Compound  Symmetry  System  Theory  Cell volume per atom [A^3/atom]  experiment
tetragonal SrZrO3  -  -  r²SCAN  14  SrZrO3 (Pnma): volume 13.79 Å³/atom (diffraction)
Co1 Ni2 Sc2 Si5  Ibam  -  r²SCAN  14  -
Mo1 Na1 O4 Rb1  Cc  -  r2SCANh  20  -
Co1 Na2 O1 Te1  Ima2  -  r²SCAN  18  -
Be2 F1 O4 P1  C2/c  -  r²SCAN  11  -
In1 La1 Mn1  Imma  -  r²SCAN  25  -
Cd3 Hg1  R-3m  -  r2SCAN+rVV10  22  -
Au1 Na1 Se2  P4/mbm  -  HSEsol  24  Au1 Na1 Se2 (P21/c): volume 23.74 Å³/atom (diffraction)
BiAlIrO6  P312  -  HSE06  12  -
Cl1 F2 Mn1  P4/mbm  -  r2SCAN+U  17  -
F3 Sc1  P6_3/mmc  NSP calculation  r2SCAN+rVV10  15  F3 Sc1 (Pm-3m): volume 16.15 Å³/atom (300 K, diffraction)
KOH·2H2O  P42mc  -  r2SCAN+rVV10  9  -
F4 Rb1 Tl1  P-3m1  -  HSE06  17  -
Al2 Eu1 O6 Y1  Pmc2_1  -  PBE  11  -
B2 Co1 Ti3  P3m1  -  r²SCAN  12  -
Nb3 Ru5  Cmmm  NSP calculation  PBE  15  -
Li2MgF4  Cmmm  no spin  r2SCAN+rVV10  10  -
Ba1 F5 Pt1  P-1  -  r²SCAN  16  -
Cl1 H2 I3 O1  P2_1  -  PBE+D3  27  -
Ga4 Mg1  I4/m  -  PBE  19  -
Rb3ErO3  C2/m  -  r²SCAN  24  -
Ni7 Sc4 Si6  Im-3m  -  r²SCAN  14  -
Ag1 F3 Pd1  Imma  -  r²SCAN  14  -
CsLa2Br4Cl  C2/m  -  HSE06+D3  31  -
Ba2 Ge1 Pt2  Fdd2  -  PBE  27  -
Cs1 Mn1 Na2 S4  I-42m  -  PBE  28  -
Cu4 Na1 Sb2  R-3m  -  r2SCAN+rVV10  18  -
Y8Si3I8  R-3m  -  PBE  37  -
B3 Ca1 Fe1 Si1  I4/mmm  -  r²SCAN  13  -
Mg1 Rh2 Ta1  Fm-3m  -  PBE  16  -
La3 O10 Os2  C2/m  -  PBE  13  volume 13.17 Å³/atom (diffraction)
Cu4 La4 O9  R3m  -  r²SCAN  17  -